Simulation summary

We ran DFT-LDA on Ga$_2$AlN$_3$ (P3m1) (ε$_{biax}$ = +1.5% in the (0001) plane) and found that its calculated minimum direct band gap is 2.442 eV. Experiment gives Ga2AlN3 (alloy, P63mc) a band gap of 4.09 eV (film, photoluminescence peak).
When SrCa$_3$Si$_8$ (C222) is calculated with DFT (PBEsol), the average volume per atom is 20.7 Å^3/atom.
When Cu2SnO4 (I-42m) is calculated with r2SCAN meta-GGA, the mean density of states in a window of roughly ±0.2 eV centred on E$_F$ is 0.321 states/eV per atom.
We ran DFT (PBE) on La$_3$Ga (Pm-3m) and found that its lowest q = 0 optical phonon frequency ν$_{opt}$ (minus sign if imaginary) is 19.44 1/cm.
We ran DFT (PBE) on TaNbAsP (P3m1) (+3.6% shear strain between [11-20] and [0001]) (remark: doubtful) and found that its average v$_F$ is 2.881 10⁵ m/s.
When CoRu$_3$Si$_8$ (Cmmm) is calculated with MACE-MPA-0 (machine-learned potential) (remark: doubtful: it relaxed to a cell whose proportions differ from the given one's by over 8%), the arithmetic mean of the Voigt and Reuss shear moduli is 55.11 GPa and the Hill Young's modulus E$_H$ is 148.1 GPa.
When In$_2$GaAlS$_6$ (R3) is calculated with r2SCAN meta-GGA, the E$_f$ is -0.85 eV per atom.
When Pt2SSe3 (P2/m) is calculated with PBE+D3(BJ), the calculated density is 9.489 g/cc, the average distance from each atom to its closest neighbor is 2.468 Å, the lattice parameter a is 4.811 Å, the unit cell dimension b is 7.440 Å, the lattice parameter c is 6.446 Å and the β (conventional cell) is 90.39 °.
When ZnSnN2 (Ima2) (on the lattice of ZnGeN2) is calculated with DFT-LDA (remark: doubtful), the mean density of states in a window of roughly ±0.2 eV centred on E$_F$ is 0.116 states/eV per atom.
We ran PET-MAD-S 1.6 (machine-learned potential) on RhAl$_3$ (Pm-3m) and found that its bulk elastic modulus is 134 GPa.
We ran vdW-DF-cx on GaAlB$_2$N$_4$ (Amm2) (+1% strain applied along the [100] axis) and found that its average volume per atom is 8.4 Å^3/atom.
When ZrTiN$_2$ (P4/mmm) (ε$_{biax}$ = -2.4% in the (001) plane) is calculated with DFT (PBEsol) (remark: without LO-TO splitting), the ω$_{max}$(Γ) is 653 1/cm.
When Zn$_2$Sn$_2$C$_3$ (R3m) is calculated with optB88-vdW, the average volume per atom is 15.2 Å^3/atom.
We ran DFT-LDA on TiTaAl$_2$ (C2/m) and found that its lowest q = 0 optical phonon frequency ν$_{opt}$ (minus sign if imaginary) is 97.55 1/cm.
We ran r2SCAN meta-GGA on MoNi$_4$ (I4/m) (ε$_{biax}$ = +1% in the (001) plane) and found that its mean density of states in a window of roughly ±0.2 eV centred on E$_F$ is 0.991 states/eV per atom.
When In$_3$Al$_3$P$_5$As (P3m1) is calculated with HSE06 hybrid DFT, the calculated minimum direct band gap is 1.620 eV.